Computed values

Q: What does rev-vdW-DF2 give for BeZn3S4 in R3m, #160 (+0.8% uniaxial strain parallel to [1-100])?
A: The calculated minimum direct energy gap is 2.477 eV.

Q: What does LC-ωPBE give for In6NP2As3 in P3m1, #156 ((0001) biaxial strain, ε = -2%)?
A: The calculated minimum direct energy gap is 3.771 eV, the strain energy per atom is 10.15 meV atom⁻¹ and the mean biaxial stress (tension positive) is -3.499 GPa.

Task: estimate the DD-r2SCANH result for GaAl2N3 in Imm2, #44 (+1.5% uniaxial strain parallel to [001]).
Answer: calculated minimum direct energy gap 5.225 eV
In the lab, GaAl2N3 (alloy, P63mc) shows a band gap of 4.87 eV (film, optical transmittance and reflectance).

Q: What does mBJ give for Ag2Mg2In2TeSe5 in P1?
A: The calculated minimum direct energy gap is 1.142 eV.

Task: estimate the hybrid DFT (HSE06) result for In2Ga2BAs5 in I-4m2 (+4.5% uniaxial strain along [110], other dimensions held).
Answer: calculated minimum direct energy gap 0.270 eV

Q: What does DFT (PBEsol) give for Na2Al2SSe3 in C2, #5?
A: The calculated minimum direct energy gap is 2.743 eV.

Task: estimate the GW (G0W0@r2SCAN) result for AgLi2LaP2 in P-3m1, #164 (+1.5% uniaxial strain parallel to [0001]).
Answer: calculated minimum direct energy gap 0.683 eV

Q: What does DD-RSH-CAM+SOC give for Pb4GeS4Se in R3m, #160?
A: The calculated minimum direct energy gap is 0.435 eV.